Computed values

Ti2PdCoZn2In2 (P-4m2) was studied in PET-OMat-S (machine-learned potential), where its bulk elastic modulus equals 120 GPa. Cd4SnSe5 (I4/mmm) was studied in r²SCAN+SOC, where its density of states within about 0.2 eV of the Fermi energy equals 0.119 states/eV per atom. Ti2RuAl5 (Cmmm) was studied in DFT (PBEsol), where its density of states within about 0.2 eV of the Fermi energy equals 0.638 states/eV per atom, its modulus of rigidity (Hill average) equals 76.51 GPa, its VRH Young's modulus equals 193.3 GPa, its νH equals 0.263, its polycrystalline longitudinal sound velocity equals 7.180 km s⁻¹ and its polycrystalline transverse sound velocity equals 4.071 km s⁻¹. Within PET-MAD-S 1.6 (machine-learned potential), PbMgSeTe (R3m) is found to have a modulus of rigidity (Hill average) of 23.71 GPa, a VRH Young's modulus of 60.71 GPa, a second-order elastic constant C11 of 77.64 GPa, a second-order elastic constant C12 of 31.53 GPa, a second-order elastic constant C13 of 30.96 GPa and a second-order elastic constant C33 of 72.88 GPa. Within DFT-LDA, Al2InB2As5 (Cm) (remark: doubtful: the gap is so narrow that the bands may be inverted) is found to have an electron band mass of 0.29 m_e. Zn3TaVO8 (Cmc21) was studied in DFT (PBEsol), where its average volume per atom equals 11.6 Å³ per atom. Within DFT (PBEsol), LiBaIrH6 (F-43m) (remark: doubtful) is found to have a direction-averaged hole mass mh (harmonic mean) of 5.370 m_e. Within HSE06 hybrid DFT, Cu5Au (P2/m) is found to have a calculated band-gap energy of 0.00 eV. Within DFT-LDA, V2Ru (P-3m1) is found to have a calculated band-gap energy of 0.00 eV. Zr2HfN3 (Immm) was studied in MACE-MPA-0 (machine-learned potential), where its E_form equals -1.77 eV/atom. Within r²SCAN+D3(BJ), HfPt2Se3Te3 (P3m1) (remark: without LO-TO splitting) is found to have an ω_max(Γ) of 225 cm-1. Within HSE06 hybrid DFT, RbSrBi (P4/nmm) is found to have a calculated lowest direct bandgap of 1.239 eV. InBN2 (I-42d) was studied in evGW0@r²SCAN, where its calculated lowest direct bandgap equals 3.044 eV. LiYS2 (I4_1/amd) was studied in PET-OMat-S (machine-learned potential), where its average volume per atom equals 20.6 Å³ per atom. Within r2SCAN meta-GGA, CsP3 (I4/mcm) (remark: without LO-TO splitting) is found to have an ω_max(Γ) of 824 cm-1. In experiments on CaZnSn (P63mc) at ambient pressure, a = 4.655, c = 7.628 Å (diffraction). Within r2SCAN meta-GGA, CaZnSn (P6_3mc) (at 1.5 GPa) is found to have a length of lattice vector a of 4.612 Å, a c lattice constant of 7.474 Å, a theoretical density of 5.407 g/cm3, a mean nearest-neighbour (NN) spacing of 2.837 Å, a shortest Sn nearest-neighbour distance of 2.750 Å and a maximum distance from Sn to its first-shell neighbors of 3.387 Å. Within PET-OMAD-S (machine-learned potential), Ge13C (I-4m2) (+2% biaxial strain in the (001) plane) is found to have a lowest q = 0 optical phonon frequency ν_opt (minus sign if imaginary) of 47.24 cm-1. Within HSE06 hybrid DFT, La4Mg3Ga (R-3m) is found to have an average volume per atom of 30.1 Å³ per atom. Within DFT-LDA, scandium orthoaluminate (P2_1/m) is found to have an electron band mass of 2.71 m_e. InCuHfSe3 (Cmcm) was studied in HSE06 hybrid DFT, where its electron band mass equals 0.40 m_e. Within r2SCAN meta-GGA, TiPdAl (P6_3/mmc) is found to have an average volume per atom of 15.2 Å³ per atom. Be2Zn3Se4Te (R3m) was studied in SevenNet-0 (machine-learned potential) (remark: without LO-TO splitting), where its ω_max(Γ) equals 515 cm-1. Within DFT (PBEsol), W2Al (I4/mmm) is found to have a density of states within about 0.2 eV of the Fermi energy of 0.719 states/eV per atom, a Fermi velocity averaged over the Fermi surface of 3.814 10⁵ m/s, a modulus of rigidity (Hill average) of 103.8 GPa, a VRH Young's modulus of 270.0 GPa, a second-order elastic constant C11 of 349.9 GPa and a second-order elastic constant C12 of 182.2 GPa. Within rVV10, ordered GeS0.75Se0.75Te0.5 (P3m1) (on the lattice of Sn4S3Se3Te2) is found to have a mean nearest-neighbour (NN) spacing of 2.713 Å and an average Ge-site bond length (6 nearest neighbors) of 2.747 Å.